| formula | symmetry | theory | remark | result | measured |
|---|---|---|---|---|---|
| Ba2RuIrSi2 | P-4m2, no. 115 | r²SCAN+rVV10 | - | electric field gradient Vzz at Ba -7.16 ×10²¹ V/m²; asymmetry parameter of the electric field gradient at Ba 0.03; Ba quadrupolar coupling magnitude 40.9 MHz; Ba NQR frequency ν_NQR (highest line) 20.4 MHz; electric field gradient Vzz at Ru 6.60 ×10²¹ V/m²; asymmetry parameter of the electric field gradient at Ru 0.00 | - |
| Tl2CuPaSe4 | P2/m | r²SCAN+rVV10 shifted to the HSE06 gap | - | computed onset–gap separation (E_onset − E_gap) 0.04 eV; photon energy at which the direct absorption coefficient reaches 10 μm⁻¹ 1.49 eV; optical absorption coefficient for vertical transitions at a wavelength of 589 nm 20 per μm; ideal PCE at 0.5 μm absorber thickness (direct transitions only) 25.2 % | - |
| Ba2CaO3 | P-3m1, no. 164 | HSE | - | computed band gap Eg 3.66 eV | - |
| Ag2InF5 | Cmcm, no. 63 | r²SCAN | - | volume 17.3 Å^3/atom | - |
| Ba4Te3F2 | C2/m, no. 12 | r²SCAN+rVV10 | - | average net Bader charge per Ba atom 1.47 e; average net Bader charge per Te atom -1.39 e; average net Bader charge per F atom -0.87 e | - |
| SrFeIrAs2 | I-4m2 | r²SCAN | - | ρλ along the worst axis 34.6 ×10⁻¹⁶ Ω m² | - |
| Sr3LaFe2Ta2O12 | P1, no. 1 | r²SCAN+U | - | Ta 5d orbital occupancy per atom 2.4; Ta 5d-band center vs. VBM (occupied states) -5.57 eV; O 2p orbital occupancy per atom 5.1; O 2p-band center vs. VBM (occupied states) -4.14 eV | - |
| Ti3NbV2(PO4)6 | R3, no. 146 | r²SCAN+U | - | average net Bader charge per Ti atom 2.18 e; average net Bader charge per Nb atom 2.92 e; average net Bader charge per V atom 1.63 e; average net Bader charge per P atom 3.90 e; average net Bader charge per O atom -1.51 e | - |
| Ag2Ga3 | Fdd2 | r²SCAN | - | reflectance at a wavelength of 450 nm 76 %; reflectance at a wavelength of 550 nm 78 %; reflectance at a wavelength of 633 nm 77 %; reflectance at a wavelength of 650 nm 77 % | - |
| Rb4BaU3O12 | Im-3m, no. 229 | r²SCAN | - | average net Bader charge per Rb atom 0.86 e; average net Bader charge per Ba atom 1.63 e; average net Bader charge per U atom 2.98 e; average net Bader charge per O atom -1.17 e | - |
| Ba2Au5In3 | Ibam, no. 72 | r²SCAN | - | volume 25.8 Å^3/atom | - |
| BaCaFeSe3 | Cmcm, no. 63 | r²SCAN | - | Curie–Weiss temperature -135 K | - |
| ZrNiAl | P-62m, no. 189 | r²SCAN | - | stiffness coefficient c11 248 GPa; stiffness coefficient c12 74.3 GPa; stiffness coefficient c13 123 GPa; stiffness coefficient c33 196 GPa; stiffness coefficient c44 104 GPa | - |
| NiRh5Se8 | F-43m, no. 216 | r²SCAN | - | volume 19.2 Å^3/atom | - |
| La3Pd2Si3 | Cmcm | r²SCAN | - | formation enthalpy -0.94 eV atom⁻¹ | - |
| YAu2Sn | Fm-3m | r²SCAN | - | Y 4d orbital occupancy per atom 2.2; yttrium 4d band centre (filled states only, Fermi level at zero) -3.25 eV; Au 5d orbital occupancy per atom 9.6; gold 5d band centre (filled states only, Fermi level at zero) -5.03 eV; Sn 5s orbital occupancy per atom 1.6; tin 5s band centre (filled states only, Fermi level at zero) -7.58 eV | - |
| V2W5Mo | Pbam | r²SCAN | - | formation enthalpy -0.09 eV atom⁻¹ | - |
| InAlSe3 | C2/m, no. 12 | r²SCAN + spin-orbit coupling | - | SOC-induced valence-band spin splitting 0.00 meV; k-linear spin-splitting coefficient of the valence band 0.00 eV Å; conduction-band spin splitting Δc 0.00 meV; SOC-induced spin-splitting parameter α (conduction band) 0.00 eV Å | - |
| CaPdGa4 | Cmcm, no. 63 | r²SCAN | - | reflectance at a wavelength of 450 nm 65 %; reflectance at a wavelength of 550 nm 69 %; reflectance at a wavelength of 633 nm 68 %; reflectance at a wavelength of 650 nm 68 % | - |
| YFeBN | P4/nmm, no. 129 | r²SCAN | - | avg. Bader vol. (Y) 12.6 Å^3; avg. Bader vol. (Fe) 11.9 Å^3; avg. Bader vol. (B) 7.8 Å^3; avg. Bader vol. (N) 14.0 Å^3 | - |
| Cs2AgMg2F7 | I4/mmm, no. 139 | HSE | - | computed band gap Eg 5.50 eV | - |
| SrNi10P6 | Cmce, no. 64 | r²SCAN | - | volume 13.0 Å^3/atom | volume = 13.43 Å³/atom (diffraction) |
| Fe3Ni2Pt4 | C2/m, no. 12 | r²SCAN | - | stiffness coefficient c46 1.3 GPa | - |
| Sn3Bi2Sb6 | R-3m, no. 166 | r²SCAN+rVV10 | metallic, and in good metals electrons carry most of the heat | B/G 1.55; longitudinal sound velocity 3.17 km s⁻¹; S-wave velocity VS 1.86 km s⁻¹; average sound velocity 2.07 km s⁻¹; T_Debye 196 K; glass limit of κ_lat 0.39 W/mK | - |
| La4SnBiN | Cmcm | r²SCAN+rVV10 | - | net spin moment with SOC 1.28 μB per formula unit | - |
| La2Cu3AlGe4 | P-4m2 | r²SCAN | - | electric field gradient Vzz at La 5.28 ×10²¹ V/m²; asymmetry parameter of the electric field gradient at La 0.32; La quadrupolar coupling magnitude 26.3 MHz; La NQR frequency ν_NQR (highest line) 5.57 MHz; electric field gradient Vzz at Al -1.39 ×10²¹ V/m²; asymmetry parameter of the electric field gradient at Al 0.00 | - |
| LaIr3Cu2 | P6/mmm, no. 191 | r²SCAN | - | density of states at the Fermi level with spin-orbit coupling 0.55 per eV per atom; SOC-corrected cohesive energy 5.52 eV atom⁻¹ | - |
| Ba2Sr3Sb3 | P63/mcm | r²SCAN+rVV10 | - | Ba 5p orbital occupancy per atom 6.0; barium 5p band centre (filled states only, Fermi level at zero) -14.47 eV; Sb 5s orbital occupancy per atom 1.8; antimony 5s band centre (filled states only, Fermi level at zero) -9.03 eV; Sb 5p orbital occupancy per atom 4.9; antimony 5p band centre (filled states only, Fermi level at zero) -2.22 eV | - |
| NiPdTeO6 | P42nm, no. 102 | r²SCAN+U | - | net magnetic moment μ 0.00 μ_B/atom | - |
| La8RhAg2 | C2/m, no. 12 | r²SCAN | - | La 5d orbital occupancy per atom 2.3; lanthanum 5d band centre (filled states only, Fermi level at zero) -1.22 eV; La 4f orbital occupancy per atom 0.1; lanthanum 4f band centre (filled states only, Fermi level at zero) -1.18 eV; Rh 4d orbital occupancy per atom 8.3; rhodium 4d band centre (filled states only, Fermi level at zero) -2.75 eV | - |
| Ag4Au7Zn | P-1, no. 2 | r²SCAN | - | average net Bader charge per Ag atom 0.22 e; average net Bader charge per Au atom -0.22 e; average net Bader charge per Zn atom 0.63 e | - |
| Tl2GeF6 | P-3m1, no. 164 | r²SCAN | - | electric field gradient Vzz at F 13.1 ×10²¹ V/m²; asymmetry parameter of the electric field gradient at F 0.13 | - |